Compound; Space group; Case; Functional; V/N [Å^3/atom]; experimental value
tetragonal Au₄GeBi₂S; I4/mmm; -; DFT (r2SCAN); 22; -
hexagonal yttrium fluoroselenide (YSeF); P-6m2; -; r2SCAN+D3(BJ); 18; YSeF (Pnma): volume 21.28 Å³/atom (diffraction)
cubic WRu₂Zn; Fm-3m; pressure: 5 GPa; DFT-PBEsol; 14; -
tetragonal Zr₂TiAu; P4/mmm; -; hybrid DFT (HSE06); 20; -
tetragonal La₃Cd₂; I4/mmm; -; HSEsol; 31; -
tetragonal PdCuGa₂; P4/mmm; -; DFT (r2SCAN); 14; -
monoclinic Ba₂SrMgZn₂Se₆; C2/m; -; SOGGA; 26; -
cubic Mg₄TeSe₃; Pm-3m; -2% equibiaxial strain in (111); mBEEF; 21; -
cubic CdZrIrNi; F-43m; -; DFT (r2SCAN); 16; -
CsKPdGe2; P-6m2; +1% biaxial strain in the (10-10) plane; DFT (r2SCAN); 43; -
trigonal Al₆P₃AsSb₂; P3m1; under uniaxial strain of +0.5% in the [0001] direction; PET-MAD-S 1.6 (machine-learned potential); 24; -
L12 TaRh₃; -; under uniaxial strain of -3.6% in the [110] direction; DFT (LDA); 14; unstrained TaRh3 (Pm-3m): volume 14.38 Å³/atom (diffraction)
orthorhombic InBiO₄; Cmmm; -1.5% equibiaxial strain in (001); DFT (r2SCAN); 13; -
tetragonal TaNi; P4/mmm; -; rMS-RPBEl; 14; -
aluminum antimonide (AlSb); -; -; DFT-PBEsol; 29; volume 28.86 Å³/atom (diffraction)
In5AlNP5; Cm; -; DFT-PBEsol; 23; -